DFT results

At the r2SCAN+rVV10 level, Ag$_{2}$Ba$_{3}$P$_{4}$ [C2/m, no. 12] shows a formation energy of -0.85 eV per atom.
At the r²SCAN level, Ba$_{5}$Bi$_{2}$O$_{11}$ [C2, no. 5] shows a b-axis hole effective mass of 3.4 m_0 and a m$_{h}$* along a of 4.4 m_0.
At the r2SCAN+U level, CoHoB$_{5}$O$_{10}$ [P2$_{1}$/c, no. 14] shows a volume per atom of 8.8 Å³/atom. When it is measured, the volume is 8.87 Å³/atom (diffraction).
According to r2SCAN+rVV10, RbAgTeCl6 [P312] has a rubidium electric field gradient (V$_{zz}$) of -1.01 ×10²¹ V/m², a rubidium electric field gradient (EFG) asymmetry parameter of 0.00, a magnitude of the Rb quadrupole coupling constant of 3.26 MHz, a position of the highest-frequency peak in the rubidium NQR spectrum of 1.63 MHz, a silver electric field gradient (V$_{zz}$) of 1.45 ×10²¹ V/m² and a silver electric field gradient (EFG) asymmetry parameter of 0.00.